DFT results

Crystal	Space group	System	Theory	Volume [Å³ per atom]	lab value
ordered In0.75Ga0.25N	P-43m, #215	-	PET-OMat-S (machine-learned potential)	14.9	-
ordered Cd0.8Hg0.2Se	P3m1, #156	-1.2% equibiaxial strain in (0001)	r2SCAN meta-GGA	28.7	-
ordered InSb0.5As0.5	P-4m2, #115	-	DFT (PBEsol)	31.4	-
SbSe2	C2/c, #15	-	DFT (PBEsol)	27.6	-
TaNbO5	Pm, #6	-	PBE+U	14.1	-
Be5Fe2Al4	C2/m, #12	-1.2% equibiaxial strain in (001)	DFT (PBE)	11.1	-
Na2Zn2O3	P21/c, #14	-	r2SCAN meta-GGA	12.7	volume = 12.91 Å³/atom (diffraction)
ordered Sn0.125Ge0.875S0.125Se0.875	Pm, #6	-	rVV10	25.2	-